Task: estimate the MACE-MPA-0 (machine-learned potential) result for YAgAl [P-6m2].
Answer: ΔEf -0.43 eV atom⁻¹

Task: estimate the PET-OMAD-S (machine-learned potential) result for tetragonal calcium chloride [P4_2/mnm].
Answer: ΔEf -2.45 eV atom⁻¹
Experimentally, CaCl2 (Pnnm) has a formation enthalpy of -795.1 kJ/mol (298 K, Kubaschewski thermochemical tables).

Task: estimate the HSE result for Ba2AuCu [Amm2] (remark: doubtful: it includes the strain energy of another functional's geometry).
Answer: ΔEf -0.36 eV atom⁻¹

Q: What does GGA-PBEsol give for tetragonal AlCu2Fe4Ga5 [I4/mmm]?
A: The ΔEf is -0.14 eV atom⁻¹.

Task: estimate the rev-vdW-DF2 result for trigonal F2O6P2Te [P-3].
Answer: ΔEf -2.04 eV atom⁻¹

Q: What does MS-PBEl give for orthorhombic Co2GeSiV [Cmcm] (remark: doubtful: it includes the strain energy of another functional's geometry)?
A: The ΔEf is -0.18 eV atom⁻¹.

Q: What does HSE06+D3(BJ) give for monoclinic AsSb2Te2 [C2/m] (remark: doubtful: it includes the strain energy of another functional's geometry)?
A: The ΔEf is -0.03 eV atom⁻¹.

Q: What does MACE-MPA-0 (machine-learned potential) give for tetragonal In2NbNi12V [I4/mmm]?
A: The ΔEf is -0.18 eV atom⁻¹.

Q: What does rev-vdW-DF2 give for monoclinic Ac4BrGe4I3Mg4 [Pm]?
A: The ΔEf is -1.09 eV atom⁻¹.

Task: estimate the r²SCAN+D3(BJ) result for orthorhombic Ge3S4Se4Sn [P222].
Answer: ΔEf -0.35 eV atom⁻¹

Q: What does r²SCAN give for monoclinic BaSnSrTe3 [C2]?
A: The ΔEf is -1.43 eV atom⁻¹.

Task: estimate the BEEF-vdW result for monoclinic Pt3S3Se2Te [Cm].
Answer: ΔEf -0.34 eV atom⁻¹